Compound & Space group & System & Functional & Remark & Result \\
\hline
monoclinic GdO(OH) & P2₁/m & - & DFT (r2SCAN) & - & site magnetic moment (max.) 6.86 μB; μ0M 0.00 T; energetic preference for ferromagnetism over the lowest-lying alternative ordering -5 meV per magnetic atom \\
orthorhombic Ac₂NiSi & Amm2 & - & DFT (r2SCAN) & - & E_form -0.46 eV/atom \\
monoclinic Na₆Bi₂O & C2/c & (111)-oriented surface & RPBE & relaxed again to a volume 11% larger than its try's & RPBE ΔE_ads(*H) 0.47 eV \\
orthorhombic CuMg₄O₅ & Pnnm & (210)-oriented surface & DFT (r2SCAN) & - & surface energy 1.17 J/m^2 \\
triclinic LiCaLu₃₁O₄₆ & P1 & neutral Lu vacancy (V_Lu), under lutetium-rich conditions & DFT (r2SCAN) & - & ΔEf 1.59 eV \\
tetragonal Ag₂BeSiTe₄ & I-4 & - & DFT (r2SCAN) & - & magnetization M 0.00 μB per atom \\
orthorhombic NaAgAl₂F₈ & Amm2 & - & hybrid DFT (HSE06) & - & magnetization M 0.00 μB per atom \\
V5Mn4Fe & R-3m & - & DFT (r2SCAN) & - & site magnetic moment (max.) 2.81 μB; μ0M 0.16 T; absolute value of the spin polarization at EF 2 % \\
cubic Y₂NH₃ & Pn-3m & - & DFT (r2SCAN) & - & D_calc 4.36 g/cc; energy above the lowest-energy combination of other phases 157 meV/atom; cohesive energy per atom 4.31 eV/atom \\
cubic ordered ScHf₀.₇₅Zr₀.₂₅Fe₄ & P-43m & (110)-oriented surface & DFT (r2SCAN) & - & surface energy 2.44 J/m^2 \\
monoclinic AgMg₃GaTe₅ & P2₁ & - & r²SCAN+rVV10 & - & magnetization M 0.00 μB per atom \\
rhombohedral Mg₆Ti₉N₁₆ & R-3m & - & DFT (r2SCAN) & - & D_calc 4.27 g/cc; energy above the lowest-energy combination of other phases 38 meV/atom; cohesive energy per atom 5.72 eV/atom \\
rhombohedral Ag₃InSb₂S₆ & R3 & (10-14)-oriented surface & r²SCAN+rVV10 & - & surface energy 0.44 J/m^2 \\
rhombohedral YOF & R-3m & - & an estimate of Ce³⁺'s light (PBEsol ΔSCF and a learned potential's force constants, scaled to measurement) & - & est. Ce(III) 5d-to-4f transition energy in emission 3.32 eV \\
Th7Sc3Pt7Au3Pb7Sn3 & R3m & - & r²SCAN+rVV10 & - & magnetization M 0.00 μB per atom \\
talc-1A (Mg₃Si₄O₁₀(OH)₂) & - & - & hybrid DFT (HSE06) & - & calculated min. direct gap 7.27 eV \\
monoclinic Sr₂₄AgSi₇O₈ & Pm & - & r²SCAN+rVV10 & - & E_form -1.49 eV/atom \\
CoRu15Si16 & Fm-3m & - & DFT (r2SCAN) & - & modulus of rigidity 106 GPa; modulus of elasticity in tension 281 GPa \\
hexagonal Hf₃W₄C₇ & P6₃/mmc & - & DFT (r2SCAN) & - & incompressibility 332 GPa \\
tetragonal NaBiSe₂ & P4₁2₁2 & (001)-oriented surface & DFT (r2SCAN) & - & surface energy 0.27 J/m^2 \\
cubic Si₃C₅ & P-43m & - & hybrid DFT (HSE06) & - & calculated VBM–CBM gap 2.30 eV \\
Cu(N2)(AsF6) & P21/c & - & r²SCAN+rVV10 & - & modulus of rigidity 8 GPa; modulus of elasticity in tension 21 GPa \\
monoclinic Nb₃Co₃AlSnSb & Cm & - & DFT (r2SCAN) & - & magnetization M 0.00 μB per atom \\
trigonal Pd₈InB & P3m1 & (10-12)-oriented surface & DFT (r2SCAN) & - & surface energy 1.45 J/m^2 \\
rock-salt SrO & Fm-3m & ion: H, by: interstitial, directions: 3 & a search for hops corrected in HSE06 (with a learned potential, which alone relaxed some or all structures) & - & HSE06 3D percolation barrier for interstitial H migration 0.81 eV \\
hexagonal Ta₂FeAl₃ & P6₃/mmc & - & DFT (r2SCAN) & - & incompressibility 172 GPa \\
orthorhombic Ba₄GeO₃ & Cmcm & - & DFT (r2SCAN) & - & D_calc 5.73 g/cc; cohesive energy per atom 4.79 eV/atom; D(EF) 0.04 per eV per atom \\
rhombohedral AgIrO₂ & R-3m & - & DFT (r2SCAN) & - & magnetization M 0.00 μB per atom \\
orthorhombic Ti₂₄O₄₇(O₂) & Amm2 & - & DFT (r2SCAN) & - & cell volume per atom 10.3 A^3/atom \\
monoclinic BaSnAs₂ & C2/c & - & DFT (r2SCAN) & - & calculated VBM–CBM gap 0.98 eV \\
monoclinic Sn₂Nb₂O₇ & C2/c & (100)-oriented surface & r²SCAN+rVV10 & - & surface energy 0.65 J/m^2 \\
monoclinic Ac₃BC₂N & P2/m & - & DFT (r2SCAN) & - & E_form -0.57 eV/atom \\